First-principles data

In2Ga3NAs4 (R3m) by DFT (PBEsol) -> enthalpy of formation -0.06 eV/atom
In2GaAlSe6 (P-6m2) by DFT (PBE) -> enthalpy of formation -0.47 eV/atom
TaNbP2 (Imm2) by MACE-MPA-0 (machine-learned potential) -> isotropic shear modulus μ (Hill approximation) 122.3 GPa, Hill-averaged Young's modulus 306.5 GPa
Mn3 Sn1 (#194) by DFT (PBE) -> a 5.446 angstrom, cell parameter along the c axis 4.314 angstrom, ρ 8.498 g cm⁻³, average nearest-neighbor distance ⟨dNN⟩ 2.531 angstrom [lab value: a = 5.66, c = 4.53 Å (hexagonal DO19)]
Al4 C5 Hf1 Zr1 (#160) by DFT-LDA -> a 3.302 angstrom, cell parameter along the c axis 40.50 angstrom, ρ 5.700 g cm⁻³, average nearest-neighbor distance ⟨dNN⟩ 2.068 angstrom, shortest Al–neighbor distance in the first coordination shell 1.930 angstrom, maximum distance from Al to its first-shell neighbors 2.161 angstrom
O6 Ru1 Sr2 Ti1 (#87) by SevenNet-0 (machine-learned potential) (remark: without LO-TO splitting) -> maximum zone-center phonon frequency (no LO-TO splitting) 727 cm-1
Si2N2O (Cmc21), +1% uniaxial strain along [001] by DFT (PBEsol) (remark: without LO-TO splitting) -> maximum zone-center phonon frequency (no LO-TO splitting) 1060 cm-1
bcc iron by DFT-LDA -> bulk modulus B 251 GPa [lab value: bulk modulus 169.8 GPa (293 K, soft iron)]
C3 N5 Nb8 (#38), +2.25% uniaxial strain along [010] by DFT (PBEsol) -> a 2.959 angstrom, cell parameter along the b axis 11.64 angstrom, cell parameter along the c axis 10.24 angstrom, ρ 8.000 g cm⁻³, average nearest-neighbor distance ⟨dNN⟩ 2.235 angstrom, shortest Nb–neighbor distance in the first coordination shell 2.231 angstrom
BaCdSb2 (I4/mmm), -3% biaxial strain in the (001) plane by DFT (PBEsol) -> energy relative to the unstrained structure 17.41 meV atom⁻¹, average in-plane stress (tensile positive) -3.136 GPa
N7 Nb4 Ta3 (#12) by PET-OMAD-S (machine-learned potential) -> isotropic shear modulus μ (Hill approximation) 113.6 GPa, Hill-averaged Young's modulus 302.5 GPa, Poisson's ratio (Voigt–Reuss–Hill average) 0.331, polycrystalline longitudinal elastic wave velocity vl 6.278 km s⁻¹, polycrystalline shear wave velocity 3.153 km s⁻¹, Debye temperature derived from elastic moduli 480.7 K
Al1 Fe1 La2 O6 (#123), at 6 GPa by DFT (PBE) -> relative change in volume ΔV/V0 -2.907 %
Al2CoCu (P4/mmm), +1.6% uniaxial strain along [110] by DFT (PBEsol) -> mean atomic volume 12.1 Å³ per atom
indium oxybromide (InOBr) (#59), +1.5% uniaxial strain along [010] by PET-OMat-S+D3(BJ) (machine-learned potential) -> frequency of the lowest Γ-point optical mode (negative values denote imaginary frequencies) 50.96 cm-1
ordered Mg0.5Zn0.5O (#166), -1.5% biaxial strain in the (0001) plane by DFT-LDA -> εzz (z normal to the (0001) plane) 0.985 %
C5 Ge1 (#156) by DFT-LDA -> calculated Eg^dir 2.572 eV
ordered Sc0.5Al0.5N (#123), +1.6% biaxial strain in the (110) plane by DFT (PBEsol) -> hole eff. mass (directional harmonic avg.) 0.267 m0, energy relative to the unstrained structure 6.798 meV atom⁻¹, average in-plane stress (tensile positive) 6.783 GPa
rutile GeO2 (P42/mnm) by DFT-LDA -> εs 12.9 [lab value: static permittivity 14.5 (single crystal, in the basal plane, infrared reflectance)]
L12 TaIr3 by WC -> electronic density of states near the Fermi level (within about 0.2 eV) 0.378 states/eV per atom, average electron speed at the Fermi level 5.897 10⁵ m/s
ordered AlP0.25As0.75 (#215), -2% uniaxial strain along [001] by PET-OMat-S (machine-learned potential) -> mean atomic volume 22.7 Å³ per atom
zinc silicon nitride (ZnSiN2) (#160) by DFT (PBE) -> hole eff. mass (directional harmonic avg.) 0.527 m0
Nb1 O8 Ru1 W2 (#65), at 9 GPa by DFT (PBEsol) -> maximum distance from Ru to its first-shell neighbors 2.025 angstrom, relative change in volume ΔV/V0 -2.922 %
K1 O6 Y1 Zr2 (#38) by LAK -> mean atomic volume 14.4 Å³ per atom
Nb1 Pt1 Se4 (#10), at 8 GPa by PBE+D3(BJ) -> mean atomic volume 18.8 Å³ per atom
theta-alumina, +4.5% uniaxial strain along [010] by DFT (PBE) -> a 11.69 angstrom, cell parameter along the b axis 3.074 angstrom, cell parameter along the c axis 5.680 angstrom, ρ 3.426 g cm⁻³, average nearest-neighbor distance ⟨dNN⟩ 1.806 angstrom, shortest Al–neighbor distance in the first coordination shell 1.774 angstrom [lab value: Al2O3 (C2/m): a = 11.86, c = 5.63 Å (powder, X-ray diffraction, on the paper's own axes); unstrained Al2O3 (θ, monoclinic, C2/m): density 3.56 g/cm³]
Co1 Pt1 W2 (#25), at 8 GPa by DFT-LDA -> calculated energy gap 0.00 eV
ordered K0.5Na0.5Pt2Se1.5S1.5 (#8), +0.8% biaxial strain in the (001) plane by PW91 -> calculated energy gap 0.97 eV
Hf1 O3 Zn1 (#161), -2% biaxial strain in the (11-20) plane by DFT (PBE) -> εzz (z normal to the (11-20) plane) 1.659 %
Pt6CoNiSi8 (Cm) by DFT (PBEsol) -> electronic density of states near the Fermi level (within about 0.4 eV) 0.255 states/eV per atom
anatase-type tin dioxide by vdW-DF-C09 -> calculated Eg^dir 1.189 eV [lab value: SnO2 (rutile, P42/mnm): band gap 3.5 eV]
cubic perovskite barium titanate, -0.8% biaxial strain in the (001) plane by rigid-ion Morse (force field) -> energy relative to the unstrained structure 1.094 meV atom⁻¹, average in-plane stress (tensile positive) -1.728 GPa
ordered InTe0.125S0.125Se0.75 (#160) by HSE06@PBE -> calculated Eg^dir 0.903 eV